{"formula": "Nb2Cu3O8", "sg": "P-1", "case": "B substituting for Cu (site 1 of 2), substitution level 1/6", "xc": "PBEsol0", "remark": "not the ground state; doubtful", "computed maximum gap around the Fermi energy [eV]": 1.884, "measured": "Nb2Cu3O8 (P-1): band gap 2.5 eV (film, 145 nm, 295 K, UV-vis absorption edge)"}
{"formula": "ordered KLiSe0.5Te0.5", "sg": "P4mm, tetragonal", "case": "neutral selenium-on-tellurium antisite (SeTe), vs. pure elements, 48 atoms/cell", "xc": "rev-vdW-DF2", "remark": "doubtful: it includes the strain energy of another functional's geometry", "E_f [eV]": -0.47}